Computed values

[WC] rutile CrO₂, (001) surface plane, slab thickness = 5.8 Å: largest local magnetic moment (spin contribution) = 2.622 μB
[DFT (PBE)] InN, (110) thin film, thickness t ≈ 8 Å: density of states within about 0.2 eV of the Fermi energy = 0.236 states/eV per atom
[DFT (PBE)] Be₄HfTi₃Si₄ (P2/m), Y(Ti) center (site 3 of 3), site fraction 1/6: density of states within about 0.4 eV of the Fermi energy = 0.280 states/eV per atom
[TPSS] GaAlP₂ (P3m1): electron effective mass = 0.28 m₀
[DFT (r2SCAN)] V₂AlC MAX phase (P6₃/mmc): density of states within about 0.4 eV of the Fermi energy = 0.535 states/eV per atom
[SevenNet-0 (machine-learned potential)] L10 TiGa (P4/mmm), Va(Ga)× center, Ga-rich limit, 32-atom supercell: formation energy E_f = 2.2 eV
[DFT (PBE)] defect stannite ZnIn2Se4 (I-42m), (101) surface, 15.7 Å film: E_surf = 0.4 J/m^2
[rVV10] TiNbCN (I-4m2) (remark: doubtful: it includes the strain energy of another functional's geometry): formation energy = -1.1 eV per atom
[r²SCAN+SOC] Sn₂PtS₃Se₃, Va(S)× center (site 1 of 3) in a sheet, 27-atom cell, μi = μi(pure element) (remark: doubtful: it includes the strain energy of another functional's geometry): formation energy E_f = 2.0 eV
[DFT (LDA)] ZrTiN₂ (R-3m), (10-10) surface plane, slab thickness = 3.6 Å: E_surf = 3.1 J/m^2
[rev-vdW-DF2] Ge3Si5C5Sn3 (Pm), B substituting for C (site 5 of 5), 10% B: density of states within about 0.4 eV of the Fermi energy = 0.130 states/eV per atom
[DFT (PBE)] ScS (R-3m), Se substituting for S, under +3% of biaxial strain in the (111) plane, 1 in 16: substitution energy = 0.5 eV
[PET-MAD-S 1.6 (machine-learned potential)] ZrTiO₄ (I-4m2), (100) surface plane, slab thickness = 7.8 Å: E_surf = 0.8 J/m^2
[DFT (PBE)] HfZrN2 (P4/mmm), W substituting for Hf, 1 in 8: a = 3.222 Å, length of lattice vector c = 4.556 Å, doped-site bond distance d_avg, averaged over the 6 nearest neighbours = 2.300 Å, change in average atomic volume = -0.890 %
[hybrid DFT (HSE06)] MgCd₂ZnSe₄ (P1): calculated largest gap near EF = 2.174 eV, calculated energy gap between occupied and unoccupied states = 2.174 eV
[r²SCAN+D4] In₃P₂As (Imm2), (100) surface plane, slab thickness = 6.3 Å (remark: doubtful: it includes the strain energy of another functional's geometry): E_surf = 0.8 J/m^2
[DFT (PBE)] ScInAlN₃ (P3m1), (11-20) surface plane, slab thickness = 4.7 Å: average nearest-neighbor distance ⟨dNN⟩ = 2.082 Å, distance between the top and bottom atomic planes of the slab = 3.587 Å, shortest interatomic contact = 1.933 Å
[DFT (PBEsol)] alpha-Ti (P63/mmc), (0001) surface, 9.2 Å film: E_surf = 2.2 J/m^2; vs expt.: Ti (P63/mmc): mean surface energy 1.7 J/m²
[DFT (PBEsol)] beta-NiAl, (110) surface plane, slab thickness = 12.1 Å: electron work function = 4.9 eV; vs expt.: work function 4.81 eV (CsCl structure (B2), (110) face, photoemission low-energy cutoff)
[DFT (LDA)] Cd2NF (R-3m), neutral Cd vacancy, 28-atom cell, from the pure elements (remark: doubtful: it includes the strain energy of another functional's geometry): formation energy E_f = 1.5 eV
[DFT (PBE)] Co₆MoSi₆ (P6/mmm): cell volume per atom = 12 Å³/atom
[DFT (PBE)] HfGeSi₄N₈ (Pm), Va(N)× center (site 8 of 8), 42 atoms per supercell: calculated largest gap near EF = 1.550 eV, calculated energy gap between occupied and unoccupied states = 0.000 eV
[DFT (PBEsol)] PdNi₃, (110) thin film, parent-cubic {111} orientation, thickness of about 8 Å, with replacement of the outermost palladium by indium: total magnetic moment per atom = 0.4 μB/atom
[vdW-DF2] Cd₃Ag₅Zn₈ (Pm-3m) (remark: doubtful: it includes the strain energy of another functional's geometry): ΔH_mix relative to AgZn (Pm-3m) and CdZn (Pm-3m) = 2.430 meV/atom
[DFT (PBEsol)] Al₃PSb₂ (Cm), Zn(Al) center (next to 2 P and 2 Sb), site fraction 1/15: a = 7.240 Å, b-axis lattice constant = 12.55 Å, length of lattice vector c = 4.154 Å, doped-site bond distance d_avg, averaged over the 4 nearest neighbours = 2.515 Å, change in average atomic volume = -0.492 %
[DFT (PBE)] In₃Sn₂ (C2/m), (110) surface plane, slab thickness = 4.6 Å: average nearest-neighbor distance ⟨dNN⟩ = 3.097 Å, distance between the top and bottom atomic planes of the slab = 2.626 Å, shortest interatomic contact = 3.079 Å
[RPBE] half-Heusler MgCuSn, Va(Sn)× center, 24-atom cell, μi = μi(pure element) (remark: doubtful: it includes the strain energy of another functional's geometry): formation energy E_f = 2.0 eV
[GFN1-xTB (tight binding)] 1T-NbS₂ (P-3m1), with +1% equibiaxial strain applied parallel to (0001) (remark: doubtful: it relaxed to a cell whose proportions differ from the given one's by over 8%): density of states within about 0.4 eV of the Fermi energy = 1.085 states/eV per atom
[DFT (PBE)] WGeSi (I4mm), with -1% equibiaxial strain applied parallel to (001): density of states within about 0.4 eV of the Fermi energy = 0.217 states/eV per atom
[DFT (PBEsol)] Nb, (110) surface plane, slab thickness = 14.0 Å (remark: doubtful: it includes the strain energy of another functional's geometry): E_surf = 2.3 J/m^2; vs expt.: Nb (Im-3m): mean surface energy 2.1 J/m² (high temperature, printed temperature unit doubtful)
[DFT (PBE)] PdPtSbI (P3m1), (11-20) surface, 6.3 Å film: electron work function = 4.7 eV
[PBE+D3(BJ)] NaLiNb2Br12 (Pc): cell volume per atom = 29 Å³/atom